crystal  symmetry  system  functional  remark  result  experiment
V2RbCsN4  F-43m  -  PBEsol  doubtful: the cell and its end members may not have kept one structure  energy of mixing ΔE_mix (reference states: RbVN2 and CsVN2, both in space group Fd-3m) -1.269 meV atom⁻¹  -
MoSr2H2  Fmmm  -  HISS  -  density of states within about 0.4 eV of the Fermi energy 0.407 states/eV per atom; near-EF spin polarization 15.02 %; largest local spin magnetic moment μ_spin 4.731 μ_B  -
lithium peroxide  C2/m  -3.6% uniaxial strain along [010]  GAM  -  mean atomic volume 9 A^3/atom  unstrained LiO (P63/mmc): volume 8.47 Å³/atom (diffraction)
silver zinc tin sulfide  I-42m  +1% biaxial strain in the (001) plane  CAM-B3LYP  -  mean atomic volume 24 A^3/atom  -
PbCuSeTe  Pmn21  -  rSCAN  -  density of states within about 0.2 eV of the Fermi energy 0.496 states/eV per atom  -
LuCuO2  P63/mmc  -  PBEsol  -  mean atomic volume 14 A^3/atom  -
LiScAuAl  F-43m  -  MACE-MPA-0 (machine-learned potential)  -  wavenumber of the lowest-lying optical phonon at the Brillouin zone centre (negative if imaginary) 150.9 cm^-1  -
cobalt(II) oxide  Cmc21  -  PBEsol  -  theoretical Eg 0.0 eV  -
GaAgRhCa2  Imm2  -  HSE06  -  E_f -0.5 eV per atom  -
SnSi3  P3m1  -2% uniaxial strain along [0001]  PBEsol  -  mean atomic volume 23 A^3/atom  -
Pb5Ge2Si3  Imm2  -  r2SCAN  -  mean atomic volume 30 A^3/atom  -
anatase hafnium oxide  -  at 3 GPa  r2SCAN  without LO-TO splitting  highest optical phonon frequency at Γ 681 cm^-1  HfO2 (P21/c) at ambient pressure: highest zone-centre phonon 773 cm⁻¹ (Raman scattering)
In3MgNi2Rh2  Fmmm  -  PBEsol  -  E_f -0.3 eV per atom  -
CaAg4P2  Cmmm  at 2.5 GPa  PBEsol  -  density of states within about 0.2 eV of the Fermi energy 0.242 states/eV per atom  -
AlZn3Zr2  Pmm2  -  SevenNet-0 (machine-learned potential)  -  mean atomic volume 18 A^3/atom  -
BaSrGa2Sn2  P4mm  -  LDA  -  E_f -0.4 eV per atom  -